According to DFT-PBE, HfNi2Si2 (space group #139) has an atomic volume of 13.6 Å³/atom.
At the WC level, ZnPtF6 (space group #148) (-0.5% uniaxial strain along [11-20]) (remark: doubtful) shows a m_e* of 3.37 m_0.
At the GFN1-xTB (tight binding) level, CoNi3Si8 (space group #65) (+6.75% shear strain between [100] and [001]) shows an E_strain of 1.844 meV per atom and a τ_shear of 0.631 GPa.
According to PET-OMAD-S (machine-learned potential), Ti4CdSnC2 (space group P-6m2) (+2.4% biaxial strain in the (0001) plane, other dimensions held) has an E_strain of 15.63 meV per atom and an average in-plane stress (tensile positive) of 6.829 GPa.
According to DFT-PBE, NaLiClBr (space group R3m) (at 1.5 GPa) has an atomic volume of 20.9 Å³/atom.
According to DFT-PBEsol, niobium monocarbide (space group #225) (on the lattice of ZrC) has a calculated energy band gap of 0.00 eV. In the lab, unstrained NbC (NaCl type, Fm-3m) shows a band gap of 0 eV (a metal, no gap).
According to DFT (LDA), ReSTe (space group #187) (remark: doubtful: it includes the strain energy of another functional's geometry) has an E_form of -0.11 eV per atom.
According to DFT-PBEsol, Ba3ZrTi2O9 (space group #35) (-0.8% biaxial strain in the (100) plane) has an E_strain of 1.760 meV per atom and an average in-plane stress (tensile positive) of -2.355 GPa.
At the r2SCANh level, AlTaO4 (space group P-4m2) shows a calculated minimum direct band gap of 4.235 eV.
At the DFT-PBE level, Ta2Co21B6 (space group #225) shows an atomic volume of 10.0 Å³/atom.
At the DFT-r2SCAN level, yttrium niobate (space group #14) (remark: doubtful) shows a m_e* of 0.70 m_0.
According to PET-MAD-S 1.6 (machine-learned potential), a sheet of ZrTiSe4 (+1% biaxial strain in its plane) has an E_strain of 2.104 meV per atom and an average in-plane stress (tensile positive) of 0.842 N/m.
According to MACE-MPA-0 (machine-learned potential), La3YO6 (space group #6) has an atomic volume of 15.9 Å³/atom.
At the DFT-r2SCAN level, Li3NbS4 (space group P-43m) (+2.25% biaxial strain in the (001) plane) shows a m_e* of 1.97 m_0.
At the DFT (LDA) level, HfNi3Si2Ge2 (space group #6) (at 3 GPa) shows a density of states within about 0.2 eV of the Fermi energy of 0.425 states/eV per atom.
According to DFT-PBEsol, a sheet of Zn2SeTe (on the lattice of Sn2SeTe) (remark: doubtful: a control may not isolate what it is meant to, or may not be quite as described) has an IP of 5.59 eV.
According to DFT-PBEsol, GaBP2 (space group #115) has a crystallographic density D_x of 3.824 g/cm3, a mean nearest-neighbor separation of 2.103 Å, a length of lattice vector a of 3.472 Å, a lattice constant c of 5.132 Å and a ⟨d_NN⟩ (B site, 4-fold coordination) of 2.041 Å.
At the DFT-PBEsol level, NiCu3Al3 (space group #8) (-1.5% uniaxial strain along [010]) shows an atomic volume of 12.4 Å³/atom.
At the HSEsol level, PbTi2SnO6 (space group #99) shows a calculated minimum direct band gap of 2.985 eV.
According to DFT-PBE, ZnGeN2 (space group P3m1) (+2.4% uniaxial strain along [11-20], other dimensions held) has a mean nearest-neighbor separation of 1.900 Å, a shortest Ge nearest-neighbour distance of 1.803 Å and a longest Ge–X distance (X = first-shell neighbor) of 2.022 Å.
At the DFT-PBEsol level, Zn6WTeN8 (space group #6) (-1.2% uniaxial strain along [001]) shows a calculated energy band gap of 1.15 eV.
At the optB88-vdW level, BN (space group F-43m) (at 1.5 GPa) shows an atomic volume of 6.0 Å³/atom. In experiments on BN (F-43m) at ambient pressure, the volume is 5.91 Å³/atom (diffraction).
At the DFT-PBE level, AgAu3Se2 (space group #166) (remark: without LO-TO splitting) shows a top zone-centre optical mode of 148 cm-1.
According to PET-OMAD-S (machine-learned potential), tantalum tetratelluride (space group #124) has a C44 of 12.48 GPa.